First-principles data

crystal, symmetry, case, experimental value, functional, remark, computed band gap [eV]
CaCu2ZrS4, "Pc, #7", +2.4% biaxial strain in the (100) plane, -, DFT-PBE, -, 0.71
γ-TaNO, -, -0.8% biaxial strain in the (001) plane, "unstrained TaNO (C2/m): optical gap = 2.15 eV (roughly, at an unstated temperature)", rSCAN, -, 2.62
LaAlO3, Imma, at 8 GPa, "LaAlO3 (R-3c) at ambient pressure: band gap = 5.6 eV (single crystal, optical measurement)", DFT-PBEsol, -, 3.71
TiZnTe4, "P2/m, #10", -, -, HSE03, -, 0.00
W3MoS2Se6, P3m1, +1.6% biaxial strain in the (0001) plane, -, HSE06@PBE, -, 0.79
Al2AsSb, "P3m1, #156", on the lattice of Ga2AsSb, -, r2SCANh, -, 1.52
petedunnite (CaZnSi2O6), "C2/c, #15", -, -, DFT-PBE, -, 4.24
CuAlBr4 (copper(I) tetrabromoaluminate), "Cmmm, #65", -, "CuAlBr4 (P-42c): optical gap = 4.39 eV (powder, diffuse reflectance onset)", PBE+D4+U, -, 0.94
Li2SnWO6, "P4/m, #83", -, -, DFT-HSE06, -, 3.41
MnFe2CoNi8, "Pmm2, #25", -2.4% uniaxial strain along [010], -, RPBE, -, 0.00
Ru2B3C, "Pmn21, #31", -, -, r2SCAN+rVV10, -, 0.00
Si3Ge3P8, "Pm, #6", -, -, WC, -, 0.00
Ga3ScO6, "Cm, #8", -, -, DFT-PBEsol, -, 2.79
Al4TeSeS2, "P3m1, #156", "+1.5% biaxial strain in the (0001) plane, other dimensions held", -, PBE+D3(BJ), -, 0.71
Mg3N2O8, "P21/c, #14", -1% uniaxial strain along [001], -, PBE0@PBE, -, 7.96
MgZnO2, "P-4m2, #115", +1.5% biaxial strain in the (001) plane, "MgZnO2 (alloy, P63mc): band gap = 4.5 eV (film)", GW (G0W0@PBE), -, 3.56
CdGeO2, "P4/nmm, #129", -, -, DFT-r2SCAN, -, 1.57
Ag3AuIn4N4I4, C2, -, -, MS2, -, 0.00
Li2TaNbO6, "Cm, #8", -, -, DFT (LDA), -, 2.79
Ge2SiN4, Cc, -, -, DFT-PBEsol, -, 2.41
HfSTe, "P3m1, #156", -, -, DFT-HSE06, -, 0.00
Li2AgAl, "F-43m, #216", on the lattice of Li2AgSn, -, DFT-r2SCAN, -, 0.00
GeBi4Te7, "P-3m1, #164", +2.25% shear strain between [1-100] and [0001], "unstrained GeBi4Te7 (P-3m1): band gap = 0.21 eV (powder, temperature dependence of resistivity in the intrinsic region)", GLLB-SC, -, 0.80
Rb2MgZnF6, P4/mmm, -0.75% biaxial strain in the (001) plane, -, HSE06@PBE, -, 7.11
Er, Fm-3m, -, "Er (P63/mmc): band gap = 0 eV (a metal, no gap)", DFT-PBEsol, -, 0.00
NbTi3O8, "P63mc, #186", -, -, GFN1-xTB (tight binding), -, 0.00
Li3VO4, Pmn21, -1.6% uniaxial strain along [010], "unstrained Li3VO4 (Pmn21): optical gap = 3.87 eV (single crystal, UV-visible transmission edge)", r2SCANh, -, 5.21
wurtzite gallium nitride, "P63mc, #186", -3% biaxial strain in the (11-20) plane, "unstrained GaN (wurtzite, P63mc): band gap = 3.4 eV (at Γ)", DFT-PBE, -, 1.93
TiS2 (titanium disulfide), -, nanosheet, -, DFT-HSE06, -, 0.75
Ag2GeTe3, "Cc, #9", -, Ag2GeTe3 (phase not stated): band gap = 0.25 eV (electrical), DFT-r2SCAN, doubtful: the gap is so narrow that the bands may be crossed or inverted, 0.11
YbMn2Sb2, "P-3m1, #164", "-3% biaxial strain in the (0001) plane, other dimensions held", "unstrained YbMn2Sb2 (P-3m1): band gap = 0.4 eV (single crystal, thermal activation of resistance)", r2SCAN+rVV10, 4f levels left out, 0.15
Ta10Ge3Si3, "Fmm2, #42", -, -, DFT-r2SCAN, -, 0.00